formula, symmetry, system, functional, remark, result, expt.
VMnFeCo, F-43m, "Ni substituting for Mn, 1 in 8", r²SCAN, doubtful, a-axis length 5.817 Å; average distance from the dopant site to its 8 nearest neighbors 2.495 Å; relative change in mean atomic volume -0.263 %, -
Al5RhY, P4/mmm, "Cd at the Al position (12-fold site), dopant: Cd, 2.5%", r²SCAN, -, a-axis length 4.280 Å; c 6.895 Å; relative change in mean atomic volume 0.452 %, -
AgAlS2, P3m1, "Cd substituting for Ag, 1 in 9", r²SCAN, -, a-axis length 3.529 Å; c 6.877 Å; average distance from the dopant site to its 4 nearest neighbors 2.661 Å; relative change in mean atomic volume 1.058 %, -
Co2CuTa, P4/mmm, -, r²SCAN, -, a-axis length 3.797 Å; c 3.342 Å, -
Al3InN2P2, Pm, -, r²SCAN, -, a-axis length 5.889 Å; b-axis length 3.496 Å; c 6.190 Å, -
Na5O6Pu, C2/m, "P at the O position (site 1 of 2), substitution level 1/18", GGA-PBEsol, -, a-axis length 5.886 Å; b-axis length 10.11 Å; c 5.781 Å; average distance from the impurity site to its closest neighbour 2.542 Å; relative change in mean atomic volume 4.287 %, -
Sc2Ir6B, Fm-3m, -, r²SCAN, -, a-axis length 8.011 Å; calculated density 16.20 g/cm^3; average nearest-neighbor distance 2.243 Å; shortest interatomic contact 2.075 Å, "a = 7.965 Å (ordered double perovskite boride (boron-vacancy ordered, K2PtCl6-type arrangement), X-ray diffraction)"
I4Ra, P-1, -, r²SCAN, -, a-axis length 5.943 Å; b-axis length 8.860 Å; c 9.369 Å, -
zinc-blende aluminium phosphide, F-43m, "Cl at the P position, substitution level 1/27", HSE, -, a-axis length 5.480 Å; average distance from the dopant site to its 4 nearest neighbors 2.644 Å; relative change in mean atomic volume 0.202 %, -
KV3O8, P21/m, "Li substituting for K, 1 in 4", r²SCAN, -, a-axis length 5.038 Å; b-axis length 8.351 Å; c 7.595 Å; average distance from the dopant site to its 6 nearest neighbors 2.368 Å; relative change in mean atomic volume -1.403 %, -
Co2GeMn, Cmmm, -, GGA-PBEsol, -, a-axis length 5.526 Å; b-axis length 5.529 Å; c 3.003 Å; calculated density 8.885 g/cm^3; average nearest-neighbor distance 2.464 Å; average distance d_avg from Mn to the 14 nearest atoms 2.627 Å, -
aluminium tetraoxycarbide, Cmc2_1, "As at the C position, substitution level 1/6", r²SCAN, -, a-axis length 5.819 Å; b-axis length 8.610 Å; c 9.255 Å; average distance from the dopant site to its 4 nearest neighbors 2.320 Å; relative change in mean atomic volume 4.062 %, -
O8Si3Ti, P2/m, -, r²SCAN, -, a-axis length 4.285 Å; b-axis length 2.732 Å; c 8.651 Å; β angle of the conventional unit cell 90.11 degrees, -
Sr2ZnPAs, Cmc21, -, GGA-PBEsol, -, a-axis length 4.216 Å; b-axis length 15.97 Å; c 7.529 Å; calculated density 4.540 g/cm^3; average nearest-neighbor distance 2.700 Å; shortest interatomic contact 2.453 Å, -
Ba2CaO6Se, Fm-3m, "Sb at the Ca position, substitution level 1/4", r²SCAN, -, a-axis length 8.267 Å; average distance from the dopant site to its 6 nearest neighbors 2.207 Å; relative change in mean atomic volume 2.352 %, -
tetragonal SrHfO3, I4/mcm, "Ta substituting for Hf, 12.5% Ta", r²SCAN, -, a-axis length 5.732 Å; c 8.280 Å; average distance from the dopant site to its 6 nearest neighbors 2.024 Å; relative change in mean atomic volume -0.539 %, -